* hexagonal Na2ReSe4 (P-62m, No. 189): DFT (PBE) average volume per atom 23.2 Å3/atom
* GdPb$_{2}$Sn$_{3}$ (P-42$_{1}$m): PBE+U average volume per atom 42.3 Å3/atom
* nickel disilicide (I4/mmm): DFT (PBE) N(E) within ~0.2 eV of E$_{F}$ 0.552 states/eV per atom, average band velocity magnitude at E$_{F}$ 6.202 10⁵ m/s, E − E$_{fluorite}$ 370.8 meV/atom
* monoclinic cobalt monogermanide, (001) in-plane biaxial strain of +2.4%: DFT-LDA calculated band-gap energy 0.00 eV [observed: unstrained CoGe (P213): band gap = 0 eV (metallic, no gap)]